Computed values

At the EAM (force field) level, NiAg3 in Pm-3m, no. 221 shows a vL (polycrystal) of 4.155 km s⁻¹, a polycrystalline shear wave velocity of 2.019 km s⁻¹ and a Debye temperature derived from elastic moduli of 268.9 K.

At the DFT (PBE) level, CdGeNAs in P3m1, no. 156 shows a volume per atom of 20.1 Å³/atom.

At the DFT (PBE) level, an isolated sheet of GaSe (isotropic in-plane strain of +0.8%) shows an E_strain of 1.093 meV/atom and an average in-plane stress (tensile positive) of 0.678 N/m.

According to HSE06@PBE, MgZn2O3 in Imm2, no. 44 has a calculated energy gap of 3.14 eV. Measurements on MgZn2O3 (alloy, P63mc) find a band gap of 3.99 eV (film, optical transmission).

At the DFT (r2SCAN) level, In3GaP4 in P3m1 (-1% uniaxial strain along [1-100]) shows an average Poisson strain of 0.251 %.

According to DFT (PBEsol), ordered Ba0.5Ca0.5ZrO3 in I-42m, no. 121 has a crystallographic density Dx of 5.487 g/cm^3, a nearest-neighbor distance averaged over all atoms of 2.196 Å, a length of lattice vector a of 5.743 Å, a cell length c of 8.367 Å and an avg. NN distance at the Zr site (6 neighbors) of 2.094 Å.

According to DFT (LDA), PtCo11 in Pmm2, no. 25 (at a pressure of 10 GPa) has a density of states within about 0.4 eV of the Fermi energy of 1.191 states/eV per atom, a spin polarisation of the electronic states near the Fermi level of -14.06 % and a highest spin magnetic moment among all atomic sites of 1.634 μB.

At the DFT (r2SCAN) level, CsCl-type NiMn shows a density of states within about 0.2 eV of the Fermi energy of 0.487 states/eV per atom, an average Fermi velocity of 4.908 10⁵ m/s, a spin polarisation of the electronic states near the Fermi level of -37.09 % and a highest spin magnetic moment among all atomic sites of 3.823 μB.

According to RPBE, WReSeTe3 in Pm, no. 6 has a density of states within about 0.4 eV of the Fermi energy of 0.365 states/eV per atom.

At the DFT (PBE) level, ordered Cd0.5Zn0.5S in P3m1, no. 156 shows a static relative permittivity of 9.8.

At the DFT (PBEsol) level, NbWO5 in Amm2, no. 38 shows a crystallographic density Dx of 6.288 g/cm^3, a nearest-neighbor distance averaged over all atoms of 1.915 Å, a length of lattice vector a of 3.826 Å, a lattice parameter b of 3.810 Å, a cell length c of 12.93 Å and an avg. NN distance at the Nb site (5 neighbors) of 1.943 Å.

According to MACE-MPA-0 (machine-learned potential), MnCoPdFe in P4mm, no. 99 has a bulk modulus B of 134 GPa.

At the DFT (PBEsol) level, Pt3Au in Pm-3m shows a bulk modulus B of 258 GPa.

At the HSE06@PBE level, Cd3ZnSe4 in P21 (+0.5% uniaxial strain along [001]) shows a calculated minimum direct band gap of 1.554 eV.

At the DFT (PBE) level, L12 Fe3Ni (uniaxial [001] strain of +1%) shows a calculated energy gap of 0.00 eV.

According to DFT (PBEsol), HfSn2 in P6_222, no. 180 (-1.2% isotropic strain within the (0001) plane) has a volume per atom of 21.4 Å³/atom.